## K9Fe2O7 (P213)
HSE06 results
calculated direct band gap: 3.37 eV

## ZnHgSe2 (R3m, no. 160)
HSE06 results
calculated direct band gap: 0.76 eV
calculated electronic band gap Eg with SOC included: 0.62 eV
calculated spin-orbit-corrected direct band-gap energy: 0.62 eV

## C18H15CrNO3 (P-1, no. 2)
HSE06 results
calculated direct band gap: 3.98 eV
calculated electronic band gap Eg with SOC included: 3.98 eV

## VKRbSe2S (C2/m, no. 12)
r²SCAN+rVV10 results
calculated direct band gap: 0.98 eV

## Sn5K3Cl3F10 (Cmcm, no. 63)
HSE06 results
calculated direct band gap: 4.01 eV
calculated electronic band gap Eg with SOC included: 3.97 eV
calculated spin-orbit-corrected direct band-gap energy: 3.99 eV

## Sr4TeS3 (R-3m, no. 166)
GW (G₀W₀@r²SCAN) results
calculated direct band gap: 3.82 eV
Z(VBM): 0.79
Z factor at the conduction band edge: 0.82
calculated electronic band gap Eg with SOC included: 2.94 eV
calculated spin-orbit-corrected direct band-gap energy: 3.77 eV

## Zn3LuN3 (P6_3/mmc, no. 194)
HSE06 results
calculated direct band gap: 1.70 eV
calculated electronic band gap Eg with SOC included: 1.69 eV

## NpRb2Cl4F2 (C2/m, no. 12)
r²SCAN+U results
calculated direct band gap: 2.57 eV
calculated electronic band gap Eg with SOC included: 2.41 eV

## CrSO4 (Cmcm, no. 63)
HSE06 results
calculated direct band gap: 2.93 eV

## cadmium chlorapatite (Cd5P3O12Cl)
HSE06 results
calculated direct band gap: 3.96 eV
calculated electronic band gap Eg with SOC included: 3.96 eV

## C9H11FN2O3 (P-1, no. 2)
r²SCAN+rVV10 results
calculated direct band gap: 3.23 eV

## KFr3H4 (Cmmm, no. 65)
r²SCAN+rVV10 results
calculated direct band gap: 1.98 eV
calculated electronic band gap Eg with SOC included: 1.94 eV
calculated spin-orbit-corrected direct band-gap energy: 1.94 eV

## La3FrF10 (Fm-3m, no. 225)
HSE06 results
calculated direct band gap: 8.94 eV
calculated electronic band gap Eg with SOC included: 8.47 eV
calculated spin-orbit-corrected direct band-gap energy: 8.49 eV

## AmCs2Cl4 (I4/mmm, no. 139)
HSE06 results
calculated direct band gap: 2.05 eV

## Y3O3S (R-3, no. 148)
HSE06 results
calculated direct band gap: 1.79 eV
calculated electronic band gap Eg with SOC included: 1.39 eV

## NpGdO4 (P4/mmm, no. 123)
HSE06 results
calculated direct band gap: 2.33 eV

## LaAgRbCl5 (C2/c, no. 15)
r²SCAN+rVV10 results
calculated direct band gap: 3.97 eV

## NpPbAg2Cl8 (P-1, no. 2)
r²SCAN+U results
calculated direct band gap: 1.22 eV
calculated electronic band gap Eg with SOC included: 1.23 eV

## C14H18F2N6O6 (P-1, no. 2)
HSE06 results
calculated direct band gap: 4.61 eV
calculated electronic band gap Eg with SOC included: 4.57 eV

## C14H12CaN2O10 (P-1, no. 2)
HSE06 results
calculated direct band gap: 3.74 eV
calculated electronic band gap Eg with SOC included: 3.74 eV

## InScLa2O6 (P2_1/c, no. 14)
HSE06 results
calculated direct band gap: 6.01 eV
calculated electronic band gap Eg with SOC included: 5.94 eV

## In2SiS3 (P-1, no. 2)
r²SCAN+rVV10 results
calculated direct band gap: 0.87 eV

## ScKRb2F6 (P2_1/c, no. 14)
HSE06 results
calculated direct band gap: 8.91 eV
calculated electronic band gap Eg with SOC included: 8.90 eV

## SrB4O7 (strontium tetraborate) (Pmn2_1, no. 31)
HSE06 results
calculated direct band gap: 9.59 eV
calculated electronic band gap Eg with SOC included: 9.22 eV
experiment: optical gap 10.33 eV (orthorhombic Pmn21, optical absorption edge)

## VMn2Tl3F9 (P-3m1, no. 164)
HSE06 results
calculated direct band gap: 2.22 eV
calculated electronic band gap Eg with SOC included: 2.02 eV

## Mg3LaRb2F12 (R-3m, no. 166)
HSE06 results
calculated direct band gap: 0.19 eV

## C14H14F3NO3 (P-1, no. 2)
HSE06 results
calculated direct band gap: 2.94 eV
calculated electronic band gap Eg with SOC included: 2.84 eV

## bradleyite (Na3MgCO7P)
HSE06 results
calculated direct band gap: 6.52 eV
calculated electronic band gap Eg with SOC included: 6.52 eV

## HfCaTlF7 (Cmcm, no. 63)
HSE06 results
calculated direct band gap: 6.77 eV
calculated electronic band gap Eg with SOC included: 6.41 eV
calculated spin-orbit-corrected direct band-gap energy: 6.48 eV

## ZrNa2GeSe4 (P2/m, no. 10)
HSE06 results
calculated direct band gap: 0.87 eV
calculated electronic band gap Eg with SOC included: 0.72 eV

## Cr3InZn2S8 (R-3m, no. 166)
HSE06 results
calculated direct band gap: 2.49 eV

## C15H19NO3 (P21)
HSE06 results
calculated direct band gap: 5.36 eV
calculated electronic band gap Eg with SOC included: 5.36 eV